Computed values

| crystal | space group | system | lab value | functional | remark | result |
|---|---|---|---|---|---|---|
| cubic TiNiZnIn | F-43m | - | - | PBEsol | - | single-crystal elastic constant C44 69.82 GPa; ħω_p (directional average) 4.141 eV; direction-averaged ρλ 12.70 10⁻¹⁶ Ω m²; Hill-averaged Poisson ratio 0.367; longitudinal acoustic velocity (polycrystalline average) 4.839 km/s; isotropic aggregate V_S 2.221 km/s |
| laitakarite (Bi4Se3) | R-3m | uniaxially strained by -4.5% along [1-100] | unstrained Bi4Se3 (R-3m): volume = 30.08 Å³/atom (diffraction) | HSE06+D3(BJ) | - | cell volume per atom 28 Å³/atom |
| tetragonal HfAlSe | P4/nmm | - | - | r²SCAN | - | near-Fermi-level density of states (DOS, window half-width ≈ 0.2 eV) 0.386 states/eV per atom; ħω_p (directional average) 4.410 eV; Drude ħω_p (ab-plane component) 5.307 eV; Drude plasma energy ħω_p along the c axis 1.418 eV; direction-averaged ρλ 18.61 10⁻¹⁶ Ω m²; in-plane ρ_0 × λ (⊥ c) 13.63 10⁻¹⁶ Ω m² |
| HfVWSi6 | Fmm2 | - | - | r2SCAN+SOC | - | cell volume per atom 14 Å³/atom |
| B3 MgTe | - | uniaxially strained by +1% along [110] | - | r²SCAN | - | E_strain 0.395 meV per atom; uniaxial stress σ (positive in tension) 0.378 GPa |
| cubic double perovskite Sr2AlNbO6 | - | - | - | r2SCAN+D3(BJ)-ATM | - | ΔH_f -3.3 eV/atom |
| monoclinic Pb4STe3 | C2/m | - | - | PBEsol | - | ΔH_f -0.4 eV/atom |
| cubic ZrSi | Fm-3m | - | - | r²SCAN | - | e-ph coupling constant 0.183; electron mean free path (EMFP) at 300 K 14.32 nm |
| tetragonal Mn2RhGe | P4/mmm | - | - | WC | doubtful: the result may owe much to the strain of another method's geometry | near-Fermi-level density of states (DOS, window half-width ≈ 0.2 eV) 1.005 states/eV per atom; average Fermi velocity 2.129 10⁵ m/s; DOS spin polarization near E_F -19.04 %; largest atomic spin magnetic moment 2.905 Bohr magnetons |
| orthorhombic CaPd2AsP3 | Imm2 | biaxial ε_∥ = +1.2%, (001) plane | - | PBEsol | without LO-TO splitting | highest Γ-point phonon frequency 499 cm⁻¹ |
| orthorhombic CsTlGeCl5Br | Imm2 | - | - | r²SCAN | - | cell volume per atom 29 Å³/atom |
| InTe | P-3m1 | - | InTe (Fm-3m): volume = 29.22 Å³/atom (diffraction) | rVV10 | - | cell volume per atom 37 Å³/atom |